Calculated properties

Crystal; Space group; System; Functional; Result; measured
Ti4Co7Ge3Si3; R3m; -3% biaxial strain in the (0001) plane; DFT (r2SCAN); strain normal to the (0001) plane 1.831 %; -
Ba2LuNbO6; Fm-3m; -; MACE-MPA-0 (machine-learned potential); volume 15 Å³ per atom; -
fcc Ir; Fm-3m; -; GFN1-xTB (tight binding); "shear modulus (Hill average) 110.5 GPa; Young's modulus (Hill average) 282.6 GPa; elastic constant C11 352.9 GPa; elastic constant C12 142.8 GPa; elastic constant C44 114.3 GPa; Poisson's ratio (Hill average) 0.279"; shear modulus 220.41 GPa (298 K, average of experimental values), Young's modulus 524 GPa (annealed), C11 600 GPa (single crystal, 294 K), C12 249 GPa (fcc), C44 256 GPa (fcc, 298 K), Poisson's ratio 0.2495 (298 K, quasi-isotropic)
Cd4S3Se; Pmm2; under biaxial strain of +0.8% in the (001) plane; PBEsol0; calculated smallest direct gap 2.193 eV; -
Mn2FeNi3; Pmmm; -; DFT-PBE; net moment 1.1 μB per atom; -
TiTaW2N4; P3m1; -; DFT (r2SCAN); density of states within about 0.2 eV of the Fermi level 0.473 states/eV per atom; -
NiPd3; Pm-3m; -; SevenNet-0 (machine-learned potential); volume 14 Å³ per atom; -
Cd2HgTe3; P3m1; applied [1-100]–[11-20] shear of +2.25%; DFT (r2SCAN); "energy relative to the unstrained cell 0.915 meV/atom; shear stress 0.361 GPa"; -
In2SeS; R3m; -; PBE+D3(BJ); calculated smallest direct gap 0.445 eV; -
Co6ZrSiGe5; P-6m2; +0.5% [1-100] uniaxial strain; PET-OMat-S (machine-learned potential); volume 13 Å³ per atom; -
ScInN2; C2/m; -; PET-MAD-S 1.6 (machine-learned potential); "shear modulus (Hill average) 118.5 GPa; Young's modulus (Hill average) 295.2 GPa; Poisson's ratio (Hill average) 0.245; longitudinal speed of sound in a polycrystal 7.336 km/s; transverse speed of sound in a polycrystal 4.261 km/s; elastic Debye temperature 615.8 K"; -
TaMoS4; P-3m1; under biaxial strain of +0.8% in the (10-10) plane; PBE+D3(BJ); "density of states within about 0.4 eV of the Fermi level 0.316 states/eV per atom; energy relative to the unstrained cell 0.749 meV/atom; mean in-plane stress, positive in tension 1.014 GPa"; -
GaVGe2; R3m; at a pressure of 3 GPa; r2SCAN+rVV10; "density of states within about 0.2 eV of the Fermi level 0.658 states/eV per atom; mean Fermi velocity 4.491 10⁵ m/s"; -
HfSi2O6; C222; -; DFT-PBE; volume 17 Å³ per atom; -
cubic Laves phase LuAl2; -; biaxially strained by +1.5% in the (001) plane, cell otherwise fixed; PW91; calculated band gap 0.0 eV; unstrained LuAl2 (Fd-3m): band gap 0 eV (a metal, no gap)
ZnGa2SiO6; I4/m; -; MACE-MPA-0 (machine-learned potential); volume 11 Å³ per atom; -